orthorhombic Ti3Zn2Cd (No. 65), in the Ti3Zn2Ga lattice
functional: SOGGA
net magnetic moment μ: 0.0 μB per atom

tetragonal Co2Ni2GePb (No. 99)
functional: LDA
net magnetic moment μ: 0.2 μB per atom

fct iron platinum, under 6 GPa
functional: OFR2
net magnetic moment μ: 1.6 μB per atom
measured: FePt (P4/mmm) at ambient pressure: net moment 1.7 μB/atom

orthorhombic Ti2Rh2CoNi3 (No. 69)
functional: r2SCAN+rVV10
net magnetic moment μ: 0.3 μB per atom